1. Mn2SnS4 (Cmmm), shear strain of +1.5% between the [010] and [100] directions: HSE06 calculated minimum direct band gap 2.092 eV, highest spin moment of any atom 4.548 μ_B, strain energy per atom 0.529 meV/atom, tangential stress 0.552 GPa
2. 2H-WSe2 (P63/mmc), +4.5% biaxial strain in the (0001) plane, other dimensions held: GW (G0W0 from HSE06) calculated minimum direct band gap 1.562 eV; vs lab value: WSe2 (P63/mmc): smallest direct gap 1.69 eV (as the energy of the A exciton, extrapolated to 0 K, by reflectance contrast spectroscopy, on a flake 20 nm thick)